First-principles data

ordered AlP₀.₄Sb₀.₆ (I4̄m2) by r²SCANh → calculated widest band gap in the vicinity of the Fermi level 1.443 eV, calculated HOMO-LUMO gap 1.443 eV
MnCoGe (P63/mmc) by PBEsol → DOS near EF (about ±0.2 eV) 0.796 states/eV per atom, near-EF spin polarization -11.63 %, largest atomic spin magnetic moment 2.487 Bohr magnetons; vs experimental value: ordered moment = 2.4 μB (hexagonal Ni2In-type, for Mn, NMR)
ThCr2Si2-type HoFe₂Si₂ by v2-sregTM → DOS near EF (about ±0.2 eV) 1.175 states/eV per atom, near-EF spin polarization -66.07 %, largest atomic spin magnetic moment 3.903 Bohr magnetons
Ga3NAs2 (C2221), Ge substituting for Ga (next to 2 N), 1 in 12 by r²SCAN → lattice constant a 5.335 Å, unit cell dimension b 15.54 Å, length of lattice vector c 5.312 Å, mean distance between the dopant and its 2 nearest neighbours 2.038 Å, relative change in volume per atom 1.136 %